spinel Co₃O₄ | HSE06 | calculated largest gap near EF: 3.157 eV | calculated energy separation between the highest filled and lowest empty states: 3.157 eV | max. atomic spin moment ms: 2.427 Bohr magnetons [measured: ordered moment 3.25 μB (for Co, 4.2 K, Co2+ site)]
monoclinic wolframite ScNbO₄, neutral antisite scandium on the niobium sublattice, supercell size: 24 atoms | PBEsol | calculated largest gap near EF: 3.385 eV | calculated energy separation between the highest filled and lowest empty states: 0.000 eV [measured: undoped ScNbO4 (monoclinic wolframite-type, P2/c): band gap 4.8 eV (powder, UV-vis diffuse reflectance)]
ordered Mo₀.₅W₀.₅Se₂ [P3̄m1, No. 164], neutral selenium-site vacancy (site 2 of 4), supercell size: 36 atoms | HSE06@PBE | calculated largest gap near EF: 1.175 eV | calculated energy separation between the highest filled and lowest empty states: 1.175 eV [measured: Mo0.5W0.5Se2 (monolayer, P63/mmc): optical gap 1.57 eV (monolayer, 300 K, photoluminescence)]
HfZrTi2O8 [P2], neutral Hf-on-Ti antisite (site 2 of 2), 24-atom cell | r2SCAN | calculated largest gap near EF: 3.757 eV | calculated energy separation between the highest filled and lowest empty states: 3.757 eV